DFT results

Compound & Space group & Functional & Remark & Result & experimental value \\
\hline
NaLiZn$_2$Bi$_2$ & P$\bar{3}$m1 & HSE & - & computed band gap 0.00 eV & - \\
Zn$_2$In(BO$_3$)Cl$_2$ & R32 & HSE & - & computed band gap 3.75 eV & - \\
OsHgZn2 & I4/mmm & GGA-PBEsol & - & formation energy 0.41 eV per atom & - \\
barium tellurite & R3m & GGA-PBE & - & volume 19.3 Å³ per atom & BaTeO3 (P21/m): volume = 18.76 Å³/atom (diffraction) \\
ScTeCl & C2/m & r2SCAN+rVV10 & - & density-of-states mass of the electrons 4.19 mₑ; electron mass in the lightest direction 0.79 mₑ; electron mass in the heaviest direction 10.27 mₑ; electrons' distance to the next band at their edge 0.12 eV; density-of-states mass of the holes 2.06 mₑ; hole mass in the lightest direction 0.26 mₑ & - \\
CsLiWO4 & Cc & r²SCAN & without LO-TO splitting & highest zone-center phonon frequency 975 cm⁻¹ & - \\
Nb$_2$MoOs & Fm$\bar{3}$m & PBEsol with the coupling to phonons & - & Sommerfeld coefficient γ 5.37 mJ/(mol K²) & - \\
LaIrAsO & P4/nmm & isotropic Eliashberg theory in PBEsol & - & superconducting temperature by isotropic Eliashberg theory 0.7 K & - \\
KNa2B3O6 & P-1 & r²SCAN & - & static dielectric constant 5.6 & - \\
LiCa$_4$(BO$_3$)$_3$ & Cc & r²SCAN & - & static dielectric constant 9.6 & - \\
Ca3RhN3 & P63/m & GGA-PBEsol & - & density 3.96 g/cm³; states at Fermi level 0.57 per eV per atom & - \\
TmMgZn$_2$ & Fm$\bar{3}$m & r²SCAN & 4f moments left out & net magnetic moment 0.00 μB per atom & - \\